Calculated properties

Compound  Space group  Case  observed  Functional  Remark  Result
Cs2LiTbCl6  Fm-3m, no. 225  -  -  hybrid DFT (HSE06)  4f levels left out  calculated lowest direct bandgap 6.37 eV; calculated band-gap energy (incl. SOC) 6.28 eV
NaCuMnSe2  P3m1  -  -  r2SCAN+rVV10  -  maximum local moment m_max 4.12 Bohr magnetons; saturation magnetisation μ_0M_s 0.00 T; E(lowest non-FM order) − E(FM) -98 meV per magnetic atom
β-NaFeO2-type cadmium germanium nitride  -  (010) face  -  r2SCAN+rVV10  -  surface energy σ 1.85 J/m²
CaPb2O3  Pnma, no. 62  -  -  DD-r2SCANH with spin-orbit coupling  -  bandgap difference (lowest direct − fundamental, DD-r2SCANH) 0.40 eV
Sr5B4TeO14  P4/mnc, no. 128  -  -  DFT (r2SCAN)  -  bulk elastic modulus 86 GPa
monoclinic Cu2SiS3  Cc  -  band gap = 2.56 eV (powder)  hybrid DFT (HSE06)  -  calculated band gap Eg 2.46 eV
BaRuP  P4/nmm  -  -  DFT (r2SCAN)  -  net magnetic moment μ 0.00 μB/atom
Tm2InTe  R-3m, no. 166  -  -  DFT (r2SCAN)  -  formation energy -0.95 eV per atom
MgPt5  Cmmm  (131) surface  -  DFT (r2SCAN)  -  surface energy σ 1.68 J/m²
Cu3SbTe4  I-42m, no. 121  -  -  r2SCAN+rVV10  -  bulk elastic modulus 57 GPa
MgHg2Cd2Te5  I-4m2, no. 119  neutral V_Cd center, cadmium chemical potential at its upper limit  -  r2SCAN+rVV10  -  defect formation energy 2.48 eV
Sr2Zn2As3  C2/m, no. 12  -  -  DFT (r2SCAN)  -  calculated lowest direct bandgap 0.40 eV
Ti2Ta2In  R-3m  (11-20) surface  -  DFT (r2SCAN)  -  surface energy σ 1.99 J/m²
Ag16In15RuTe24Se8  P1, no. 1  -  -  r2SCAN+rVV10  -  density ρ 5.96 g/cm³; signed distance to the hull of all other phases (positive above) 45 meV atom⁻¹; crystal binding energy relative to isolated atoms 3.12 eV per atom
Li2Mg3Si2  R-3m, no. 166  -  -  r2SCAN+rVV10  -  G-modulus 38 GPa; E 92 GPa
Hf5O2  C2/c, no. 15  -  -  DFT (r2SCAN)  -  formation energy -1.64 eV per atom